Calculated properties

| Crystal | Space group | System | Theory | Remark | Result | measured |
|---|---|---|---|---|---|---|
| FeMn4Ni4Ru3Sn4 | P-43m | - | BEEF-vdW | - | mean density of states in a window of roughly ±0.4 eV centred on EF 0.613 states/eV per atom; spin polarization near EF -2.75 %; maximum spin magnetic moment on a single atom 3.505 Bohr magnetons | - |
| CrGa3Mn2 | P4/mmm | - | DFT-PBEsol | not the ground state | mean density of states in a window of roughly ±0.4 eV centred on EF 0.770 states/eV per atom; spin polarization near EF 23.73 %; maximum spin magnetic moment on a single atom 2.569 Bohr magnetons | - |
| GaNb6Pd | R-3 | - | DFT-PBEsol | - | mean density of states in a window of roughly ±0.4 eV centred on EF 1.196 states/eV per atom | - |
| Al2Ca2MgTl4 | P-1 | ordered P-1 structure with 67% unlike-atom pairs | DFT (r2SCAN) | - | mean density of states in a window of roughly ±0.4 eV centred on EF 0.363 states/eV per atom | - |
| AlAu3NiPd3 | Ama2 | - | DFT (r2SCAN) | doubtful | mean density of states in a window of roughly ±0.4 eV centred on EF 0.436 states/eV per atom | - |
| AsCeSb | P4/nmm | - | DFT (r2SCAN) | doubtful: the average over energy may be far from the value at the Fermi level itself, and can even change the other way | mean density of states in a window of roughly ±0.4 eV centred on EF 1.721 states/eV per atom | - |
| Ge3Ru6SiW2 | I4mm | - | DFT (r2SCAN) | - | mean density of states in a window of roughly ±0.4 eV centred on EF 0.442 states/eV per atom | - |
| In2Ni5 | Cccm | +3% equibiaxial strain in (001) | hybrid DFT (HSE06) | - | mean density of states in a window of roughly ±0.4 eV centred on EF 0.506 states/eV per atom; total energy per atom referenced to zero strain 18.08 meV atom⁻¹; mean in-plane stress σ∥ (positive = tensile) 6.879 GPa | - |
| TaW3Se7Te | P3m1 | - | rMGGAC | - | mean density of states in a window of roughly ±0.4 eV centred on EF 0.221 states/eV per atom | - |
| Mg2RhAu3Zn10 | Cm | - | hybrid DFT (HSE06) | - | mean density of states in a window of roughly ±0.4 eV centred on EF 0.272 states/eV per atom | - |
| S6Te2W3Zr | Imm2 | under uniaxial strain of +2% in the [001] direction, other dimensions fixed | optB88-vdW | - | mean density of states in a window of roughly ±0.4 eV centred on EF 0.409 states/eV per atom | - |
| Zr3VSe8 | R-3m | - | rVV10+SOC | - | mean density of states in a window of roughly ±0.4 eV centred on EF 0.403 states/eV per atom; maximum spin magnetic moment on a single atom 1.275 Bohr magnetons; maximum absolute local orbital moment 0.053 Bohr magnetons | - |
| MnNb2Pt9 | P4/mmm | - | DFT (r2SCAN) | - | mean density of states in a window of roughly ±0.4 eV centred on EF 0.488 states/eV per atom; spin polarization near EF 0.64 %; maximum spin magnetic moment on a single atom 4.221 Bohr magnetons | - |
| SeTe7Ti4 | Pm | in the unit cell of Mo4SeTe7 | DFT (r2SCAN) | - | mean density of states in a window of roughly ±0.4 eV centred on EF 0.560 states/eV per atom | - |
| Pt6TaTi5 | Cmmm | - | DFT (r2SCAN) | - | mean density of states in a window of roughly ±0.4 eV centred on EF 0.867 states/eV per atom | - |
| Ta2TiWCo8 | P-4m2 | at 4 GPa | N12 | - | mean density of states in a window of roughly ±0.4 eV centred on EF 1.581 states/eV per atom; spin polarization near EF -8.40 %; maximum spin magnetic moment on a single atom 0.304 Bohr magnetons | - |
| S8Ta5 | C2/m | under an applied pressure of 4.5 GPa | DFT (LDA) | - | mean density of states in a window of roughly ±0.4 eV centred on EF 0.350 states/eV per atom | - |
| Pt3S3SeTe2 | P3m1 | ordered P3m1 structure with 33% unlike-atom pairs | rev-vdW-DF2 | - | mean density of states in a window of roughly ±0.4 eV centred on EF 0.351 states/eV per atom | - |
| NbSe6Te2W3 | P-6m2 | +0.8% [1-100] uniaxial strain | rev-vdW-DF2 | - | mean density of states in a window of roughly ±0.4 eV centred on EF 0.263 states/eV per atom; total energy per atom referenced to zero strain 0.431 meV atom⁻¹; tension-positive uniaxial stress 0.734 GPa | - |
| Cd2Se7Sn6Te | I4/mmm | - | DFT-PBEsol | - | mean density of states in a window of roughly ±0.4 eV centred on EF 0.185 states/eV per atom | - |
| Ag2Au7In2 | Immm | - | DFT (r2SCAN) | - | mean density of states in a window of roughly ±0.4 eV centred on EF 0.293 states/eV per atom | - |
| Ag2AsCuSe4 | Ama2 | - | DFT-PBEsol | - | mean density of states in a window of roughly ±0.4 eV centred on EF 0.525 states/eV per atom; energy relative to the ordered I-4 structure 53.99 meV atom⁻¹ | - |
| TaRu6Al5 | Cmmm | - | SCAN+rVV10 | - | mean density of states in a window of roughly ±0.4 eV centred on EF 0.604 states/eV per atom | - |
| MoS8TiW2 | Pmm2 | - | r2SCAN+rVV10 | - | mean density of states in a window of roughly ±0.4 eV centred on EF 0.254 states/eV per atom | - |
| HfIn2Nb3 | P1 | -2% equibiaxial strain in (001) | hybrid DFT (HSE06) | - | mean density of states in a window of roughly ±0.4 eV centred on EF 0.522 states/eV per atom; total energy per atom referenced to zero strain 11.42 meV atom⁻¹; mean in-plane stress σ∥ (positive = tensile) -4.731 GPa | - |
| La2Ni2O5 | Pbam | - | DFT-PBEsol | doubtful: two programs disagree under PBEsol | mean density of states in a window of roughly ±0.4 eV centred on EF 0.454 states/eV per atom | - |
| wolframite-type ferrous tungstate | - | +2.25% equibiaxial strain in (001) | optB88-vdW | - | mean density of states in a window of roughly ±0.4 eV centred on EF 0.494 states/eV per atom; spin polarization near EF -99.80 %; maximum spin magnetic moment on a single atom 3.576 Bohr magnetons; total energy per atom referenced to zero strain 8.530 meV atom⁻¹; mean in-plane stress σ∥ (positive = tensile) 5.442 GPa | unstrained FeWO4 (P2/c): ordered moment 4.75 μB (for Fe, 30 K, neutron powder diffraction) |
| tungsten(IV) selenide | Pmn21 | under an applied pressure of 8 GPa | rev-vdW-DF2 | - | mean density of states in a window of roughly ±0.4 eV centred on EF 0.282 states/eV per atom; enthalpy relative to the P-6m2 phase 10.42 meV atom⁻¹ | - |
| As2HfSn2Zr | Pmma | - | DFT-PBEsol | - | mean density of states in a window of roughly ±0.4 eV centred on EF 0.431 states/eV per atom; energy relative to the ordered P4mm structure -0.313 meV atom⁻¹ | - |
| Mn2Pd9Zr | P4/mmm | +2.4% [100] uniaxial strain | DFT (r2SCAN) | - | mean density of states in a window of roughly ±0.4 eV centred on EF 0.628 states/eV per atom; spin polarization near EF -8.75 %; maximum spin magnetic moment on a single atom 4.201 Bohr magnetons | - |
| Ag2Ba | Cmmm | - | HSEsol | - | mean density of states in a window of roughly ±0.4 eV centred on EF 0.358 states/eV per atom | - |
| CHf2N | P4/nmm | - | DFT-PBEsol | - | mean density of states in a window of roughly ±0.4 eV centred on EF 0.182 states/eV per atom; energy relative to the ordered Pmm2 structure 12.44 meV atom⁻¹ | - |